DFT results

| Crystal | Symmetry | System | Method | Theoretical band gap [eV] | lab value |
|---|---|---|---|---|---|
| Al3P2As | P3m1 | (11-20) surface, 7.9 Å film | HSE06 | 2.00 | - |
| hexagonal close-packed zirconium | - | (10-11) surface plane, 14.8 Å film | PBE | 0.00 | bulk Zr (hexagonal, P63/mmc): band gap 0 eV (a metal, no gap) |
| SrBiO2Cl | Cmcm | - | HSE06+D3(BJ) | 4.45 | band gap 3.5 eV (powder) |
| La2WO6 | R-3 | (11-20) surface plane, 6.4 Å film | HSE06@PBE | 4.95 | - |
| MgS | P63mc | (10-10) surface, 6.9 Å film | RPBE | 3.31 | - |
| Sc2In | P6_3/mmc | (11-20) surface plane, 7.6 Å film | PBE+D2 | 0.00 | - |
| Zr2SnPtS8 | C2/m | - | r2SCAN | 0.80 | - |
| CuBi2 | I4/mcm | (101) surface plane, 11.0 Å film | LDA | 0.00 | - |